DFT results

When ε-Ti2N in P4_2/mnm (-3% uniaxial strain along [100]) is calculated with MACE-MPA-0 (machine-learned potential), the volume is 12.2 Å³/atom. When unstrained Ti2N (P42/mnm) is measured, the volume is 12.37 Å³/atom (diffraction).
When ordered Zr0.75Hf0.25O2 in Pmm2 (+1.5% uniaxial strain along [100]) is calculated with SevenNet-l3i5 (machine-learned potential), the volume is 11.7 Å³/atom.
When KSn2Cl5 in I4/mcm (at 4 GPa) is calculated with PET-OMAD-S (machine-learned potential), the volume is 22.7 Å³/atom.
We ran MACE-MPA-0 (machine-learned potential) on AuCr2RuO4 in C2/m (remark: not the ground state) and found that its volume is 12.3 Å³/atom.
We ran LDA on ordered Hf0.75Ti0.25O2 in Immm and found that its volume is 11.5 Å³/atom.
When bcc Fe is calculated with LAK (remark: doubtful), the volume is 12.6 Å³/atom. Experimentally, Fe (Im-3m) has a volume of 11.76 Å³/atom (298 K, diffraction).
We ran PBEsol on La3RuAl2O9 in P4/mmm and found that its volume is 11.2 Å³/atom.
We ran SevenNet-0 (machine-learned potential) on Ba3TaHf2O9 in P4/mmm and found that its volume is 14.6 Å³/atom.